crystal	space group	case	theory	remark	result	expt.
LaO<sub>3</sub>Y	No. 156	ε<sub>biax</sub> = +2.4% in the (0001) plane	PET-OMat-S (machine-learned potential)	-	volume 15 Å³/atom	-
PSe<sub>3</sub>Si	No. 14	-	GGA-PBEsol	doubtful	electron effective mass 0.96 m_e	-
CdO<sub>3</sub>Sn	No. 12	+2.4% biaxial strain in (100), no Poisson relaxation	GGA-PBEsol	-	hole mass (harmonic mean over directions) 2.622 m_e; energy relative to the unstrained cell 7.757 meV/atom; mean in-plane stress, positive in tension 3.781 GPa	-
ordered SnS<sub>1.5</sub>Te<sub>0.5</sub>	No. 46	-	r²SCAN	doubtful: it includes the strain energy of another functional's geometry	formation energy -0.4 eV/atom	-
Al<sub>2</sub>Co<sub>3</sub>Ti	No. 164	-	GGA-PBEsol	-	formation energy -0.6 eV/atom	-
tetragonal O<sub>2</sub>Zr	-	-1.2% axial strain in the [001] direction	RPBE	-	energy relative to the unstrained cell 1.111 meV/atom; uniaxial stress, positive in tension -2.747 GPa	-
ordered Hf<sub>0.6</sub>Zr<sub>0.4</sub>Se<sub>2</sub>	No. 164	-	r²SCAN+rVV10	-	lowest optical phonon at the zone centre (negative if imaginary) 12.54 cm⁻¹	-
Sc2PCl3	P4/mmm	-	GGA-PBEsol	-	lowest optical phonon at the zone centre (negative if imaginary) 77.65 cm⁻¹	-
GeNi<sub>2</sub>O<sub>4</sub>	No. 227	-	LDA	-	magnetic moment 0.6 μB/atom	-
Ta2S5	I4/mmm	-	r²SCAN	doubtful: it includes the strain energy of another functional's geometry	formation energy -0.6 eV/atom	-
Hf3Nb2Ga3	P63/mcm	-	PET-OMat-S (machine-learned potential)	-	volume 19 Å³/atom	volume = 18.30 Å³/atom (diffraction)
HfGeTi2O8	P422	-	HSE	-	calculated band gap 1.7 eV	-
O<sub>5</sub>Ta<sub>2</sub>	No. 139	-	r²SCAN+rVV10	doubtful: it includes the strain energy of another functional's geometry	formation energy -2.9 eV/atom	O5Ta2 (phase not stated): formation enthalpy = -2090 kJ/mol (298 K)
Sn	Ia-3	at 2.5 GPa	GGA-PBE	-	lattice constant a 7.942 Å; density 6.297 g/cm³; mean distance to the nearest neighbour 2.847 Å; mean distance from the Sn site to its 4 nearest neighbours 2.851 Å	Sn (white tin, I41/amd) at ambient pressure: density = 7.3 g/cm³ (293 K)
CdO	P4/nmm	on the lattice of SnO	rVV10	-	mean distance to the nearest neighbour 2.197 Å; mean distance from the Cd site to its 4 nearest neighbours 2.197 Å	-
Hf<sub>2</sub>Se<sub>3</sub>Te<sub>3</sub>Ti	-	2D sheet, +0.5% in-plane biaxial strain	GGA-PBE	-	density of states within about 0.2 eV of the Fermi level 0.239 states/eV per atom; energy relative to the unstrained cell 0.315 meV/atom; mean in-plane stress, positive in tension 0.303 N/m	-